Ba3(BO3)P in P63/mmc
functional: r²SCAN+rVV10
cell volume per atom: 22.0 Å^3/atom
measured: volume = 22.13 Å³/atom (diffraction)

CoGa6Sn2 in Amm2, spin polarisation off
functional: DFT (r2SCAN)
cell volume per atom: 18.6 Å^3/atom